First-principles data

Q: What does r2SCAN+rVV10 give for W$_5$Y$_2$O$_2$ [No. 139]?
A: The cell volume per atom is 15.0 Å³/atom.

Q: What does HSE06 hybrid DFT give for ZnLiN [No. 62]?
A: The calculated energy gap is 1.95 eV.
Measurements on ZnLiN (F-43m) find a band gap of 1.91 eV (at an unstated temperature).

Task: estimate the r2SCAN meta-GGA result for Ir$_5$TiGa$_4$O$_{20}$ [No. 65].
Answer: cell volume per atom 10.4 Å³/atom

Task: estimate the r2SCAN meta-GGA result for CuZr$_2$N [No. 194].
Answer: density 6.97 g/cc, energy above the convex hull of competing phases 202 meV per atom, cohesive energy per atom 5.92 eV atom⁻¹ and N(E$_F$) 0.67 per eV per atom

Task: estimate the r2SCAN meta-GGA result for spinel V$_2$AlO$_4$ [No. 227].
Answer: incompressibility 217 GPa

Q: What does HSE06 hybrid DFT give for ordered Hf$_{0.5}$Ti$_{0.5}$O$_2$ [No. 15]?
A: The calculated direct band gap is 4.92 eV.

Q: What does r2SCAN+rVV10 give for Sn$_2$SbTe [No. 166]?
A: The incompressibility is 53 GPa.

Task: estimate the r2SCAN+rVV10 result for Sn$_2$TeI$_2$ [No. 166].
Answer: sliding barrier ΔE$_{slide}$ 1.24 meV/Å² and interlayer sliding barrier (at the harder gap if there are two) 1.24 meV/Å²

Task: estimate the a hybrid's calculation of manganese's light (HSE06 ΔSCF on r2SCAN+U's structure, scaled to measurement) result for ZnBaOS [No. 63].
Answer: E$_{em}$(Mn²⁺) 1.84 eV

Task: estimate the DFT-LDA result for Ga$_2$RhNiSr [No. 129].
Answer: cell volume per atom 17.2 Å³/atom

Q: What does r2SCAN meta-GGA give for Li5Mg2Cd2ZnTe5Br5 [Pmm2]?
A: The ΔH$_f$ is -1.22 eV atom⁻¹.

Task: estimate the r2SCAN+rVV10 result for GdSc30NbTe16S32 [P1].
Answer: density 3.89 g/cc, energy above the convex hull of competing phases 46 meV per atom and cohesive energy per atom 5.34 eV atom⁻¹